Simulation summary

Q: What does HSE06 give for SrCaBiTaO6 (R3)?
A: The calculated lowest direct bandgap is 4.35 eV and the calculated band-gap energy (incl. SOC) is 3.73 eV.

Task: estimate the HSE06 result for InGaTeO6 (P321).
Answer: calculated lowest direct bandgap 3.04 eV and calculated band-gap energy (incl. SOC) 3.04 eV

Q: What does HSE06 give for CsHfAsSe (P21/m)?
A: The calculated lowest direct bandgap is 0.90 eV and the calculated band-gap energy (incl. SOC) is 0.73 eV.

Task: estimate the HSEsol result for Li4Sr2CaSi2N6 (C2/m).
Answer: calculated lowest direct bandgap 3.33 eV, calculated band-gap energy (incl. SOC) 3.33 eV, ρ 3.66 g/cc and energy above the lowest-energy combination of other phases 12 meV atom⁻¹

Q: What does HSE06 give for SrAgAsO4 (Cmcm)?
A: The calculated lowest direct bandgap is 4.11 eV.

Q: What does HSE06 give for CaSi4O9 (P21/c)?
A: The calculated lowest direct bandgap is 6.62 eV.

Q: What does HSE06 give for CaTbAlTe4 (Pnma) (remark: 4f levels left out)?
A: The calculated lowest direct bandgap is 2.16 eV and the calculated band-gap energy (incl. SOC) is 1.82 eV.

Q: What does HSE06 give for Ba3Sr9Bi4I4Br8 (C2/m)?
A: The calculated lowest direct bandgap is 1.83 eV, the calculated band-gap energy (incl. SOC) is 1.35 eV, the ρ is 4.47 g/cc and the energy above the lowest-energy combination of other phases is 35 meV atom⁻¹.

Q: What does HSE06 give for LiMgScTe3 (P6322)?
A: The calculated lowest direct bandgap is 1.82 eV.

Task: estimate the HSE06 result for Hg5Cd5Te2S8 (P21).
Answer: calculated lowest direct bandgap 0.98 eV

Task: estimate the HSE06 result for datolite-type GdGeBO5.
Answer: calculated lowest direct bandgap 6.34 eV

Q: What does HSE06 give for CdZnSeS (Pmc21)?
A: The calculated lowest direct bandgap is 2.26 eV and the calculated band-gap energy (incl. SOC) is 2.16 eV.
As measured, Cd0.5Zn0.5S0.5Se0.5 (wurtzite, P63mc) has a band gap of 2.43 eV (film, 300 K, optical transmission).

Q: What does HSE06 give for Mo2TeI2 (Cmcm)?
A: The calculated lowest direct bandgap is 0.85 eV and the calculated band-gap energy (incl. SOC) is 0.83 eV.

Task: estimate the HSE06 result for defect chalcopyrite CdAl2Se4 (I-4).
Answer: calculated lowest direct bandgap 3.09 eV
Measurements on it find a band gap of 3.07 eV (single crystal, 85 K, transmittance and reflectance).

Q: What does HSE06 give for Ag2TiS3 (Cmce)?
A: The calculated lowest direct bandgap is 1.25 eV and the calculated band-gap energy (incl. SOC) is 0.95 eV.

Task: estimate the HSE06 result for Y3Si6N11 (P4bm).
Answer: calculated lowest direct bandgap 4.34 eV

Task: estimate the HSE06 result for BaSb2Te4 (Cmcm).
Answer: calculated lowest direct bandgap 0.43 eV and calculated band-gap energy (incl. SOC) 0.07 eV

Task: estimate the HSE06 result for Mg7Zn2As2Te6 (P-4m2).
Answer: calculated lowest direct bandgap 0.88 eV

Task: estimate the HSEsol result for Sr5O2(AsO4)2 (P21).
Answer: calculated lowest direct bandgap 4.27 eV, ρ 4.58 g/cc and energy above the lowest-energy combination of other phases 72 meV atom⁻¹

Q: What does HSE06 give for K2SiO3 (potassium metasilicate) (Cmcm)?
A: The calculated lowest direct bandgap is 5.68 eV.

Task: estimate the HSE06 result for TlCaPb2SnV3O12 (P-1).
Answer: calculated lowest direct bandgap 3.87 eV, ρ 5.43 g/cc and energy above the lowest-energy combination of other phases 23 meV atom⁻¹

Task: estimate the HSE06 result for Ba2Sr2Ca2H7Cl4F (Pmm2).
Answer: calculated lowest direct bandgap 2.85 eV and calculated band-gap energy (incl. SOC) 2.81 eV

Task: estimate the HSE06 result for Sr5W3O14 (Aea2).
Answer: calculated lowest direct bandgap 4.07 eV

Q: What does HSE06 give for TlHoW2O8 (C2/c) (remark: 4f levels left out)?
A: The calculated lowest direct bandgap is 4.14 eV and the calculated band-gap energy (incl. SOC) is 3.99 eV.